Calculations on Mn2FeNi in Pmm2, orthorhombic (at a pressure of 6 GPa) with GGA-PBEsol yield a density of states within about 0.2 eV of the Fermi level of 1.125 states/eV per atom and a mean Fermi velocity of 2.246 10⁵ m/s.

With WC, we obtain for L12 titanium trialuminide in Pm-3m, cubic a density of states within about 0.2 eV of the Fermi level of 0.593 states/eV per atom and a mean Fermi velocity of 5.180 10⁵ m/s.

With BLYP, we obtain for La2NiZnSi2 in Pmm2, orthorhombic a density of states within about 0.2 eV of the Fermi level of 0.737 states/eV per atom.

Calculations on hexagonal tantalum diboride ((10-10) in-plane biaxial strain of +2.4%) with HSE06 yield a density of states within about 0.2 eV of the Fermi level of 0.303 states/eV per atom, a mean Fermi velocity of 9.777 10⁵ m/s, an energy relative to the unstrained cell of 21.46 meV/atom and a mean in-plane stress, positive in tension of 15.02 GPa.

With HISS+SOC, we obtain for Mg4RhAg in P4/mmm, tetragonal a density of states within about 0.2 eV of the Fermi level of 0.218 states/eV per atom.

Calculations on YPd in Cmcm, orthorhombic with GGA-PBEsol yield a density of states within about 0.2 eV of the Fermi level of 0.657 states/eV per atom and a mean Fermi velocity of 4.669 10⁵ m/s.

With rev-vdW-DF2, we obtain for Ru4NiPdAl4 in Amm2, orthorhombic (uniaxial strain ε = -1% along [001]) a density of states within about 0.2 eV of the Fermi level of 1.062 states/eV per atom.

With HSE06, we obtain for WTa in Fd-3m, cubic (in the WMo lattice) a density of states within about 0.2 eV of the Fermi level of 0.589 states/eV per atom.

Calculations on Ta2Pd in P4/nmm, tetragonal (+2.25% shear deformation between [001] and [100]) with r²SCAN yield a density of states within about 0.2 eV of the Fermi level of 0.783 states/eV per atom, an energy relative to the unstrained cell of 2.349 meV/atom and a shear stress of 2.015 GPa.

Experimentally, unstrained Pt (Fm-3m) has a plasma energy of 5.15 eV (Drude fit by eye to infrared optical constants). Experimentally, unstrained Pt (fcc, Fm-3m) has a plasma energy of 5.15 eV (optical). Calculations on Pt in Fm-3m (+3% uniaxial strain along [001], other dimensions held) with OFR2 yield a density of states within about 0.2 eV of the Fermi level of 1.866 states/eV per atom, a mean Fermi velocity of 4.100 10⁵ m/s, a Drude plasma energy (mean over directions) of 8.563 eV, a Drude plasma energy (in the basal plane) of 8.574 eV, a Drude plasma energy (along c) of 8.543 eV and a resistivity times mean free path, ρλ (mean over directions) of 3.641 10⁻¹⁶ Ω m².

With LDA, we obtain for SnGe5 in Imm2 (+3% biaxial strain in the (010) plane) a density of states within about 0.2 eV of the Fermi level of 0.043 states/eV per atom, an energy relative to the unstrained cell of 18.87 meV/atom and a mean in-plane stress, positive in tension of 4.006 GPa.

Calculations on CuYSn in P63mc with OFR2 yield a density of states within about 0.2 eV of the Fermi level of 0.149 states/eV per atom.

Calculations on WHfZrO6 in P312, trigonal with r²SCAN yield a density of states within about 0.2 eV of the Fermi level of 0.783 states/eV per atom, a shear modulus (Hill average) of 60.24 GPa, a Young's modulus (Hill average) of 166.0 GPa, an elastic constant C11 of 377.0 GPa, an elastic constant C12 of 235.0 GPa and an elastic constant C13 of 178.4 GPa.

Calculations on Au2InCuSb2 in R3m, rhombohedral with LDA yield a density of states within about 0.2 eV of the Fermi level of 0.431 states/eV per atom.

With rMS-RPBEl, we obtain for Mg2Pb3 in R-3m (+1.2% shear strain between [0001] and [11-20]) a density of states within about 0.2 eV of the Fermi level of 0.487 states/eV per atom.

Calculations on CaPtAuIn in R3m, rhombohedral with HSE06 yield a density of states within about 0.2 eV of the Fermi level of 0.385 states/eV per atom and a mean Fermi velocity of 8.902 10⁵ m/s.

Calculations on Ti2Ru2CN in Imm2, orthorhombic with r²SCAN yield a density of states within about 0.2 eV of the Fermi level of 0.572 states/eV per atom, a Drude plasma energy (mean over directions) of 3.747 eV and a resistivity times mean free path, ρλ (mean over directions) of 11.72 10⁻¹⁶ Ω m².

With r2SCAN+SOC, we obtain for Ta2CoRu5 in I4/mmm a density of states within about 0.2 eV of the Fermi level of 1.053 states/eV per atom.

Calculations on NiAuCu2 in R3m with r2SCAN+rVV10 yield a density of states within about 0.2 eV of the Fermi level of 0.531 states/eV per atom, a mean Fermi velocity of 5.575 10⁵ m/s, a spin polarisation near the Fermi level of -36.88 % and a largest spin moment on one atom of 0.456 μB.

With MS1, we obtain for ScGaAl in P-6m2, hexagonal a density of states within about 0.2 eV of the Fermi level of 0.369 states/eV per atom and a mean Fermi velocity of 5.844 10⁵ m/s.

Calculations on BaCaSnBi in Pmmm, orthorhombic with PBEsol+D3(BJ) yield a density of states within about 0.2 eV of the Fermi level of 0.536 states/eV per atom and a mean Fermi velocity of 7.306 10⁵ m/s.

With AM05, we obtain for WPtCu in P4/nmm (+2% biaxial strain in the (110) plane) a density of states within about 0.2 eV of the Fermi level of 0.452 states/eV per atom, an energy relative to the unstrained cell of 8.331 meV/atom and a mean in-plane stress, positive in tension of 4.590 GPa.

Calculations on BaSrCa2Zn in P4/mmm, tetragonal with rMS-RPBEl yield a density of states within about 0.2 eV of the Fermi level of 1.341 states/eV per atom.

Calculations on AgGa3 in P4/mmm, tetragonal with rSCAN yield a density of states within about 0.2 eV of the Fermi level of 0.360 states/eV per atom and a mean Fermi velocity of 13.48 10⁵ m/s.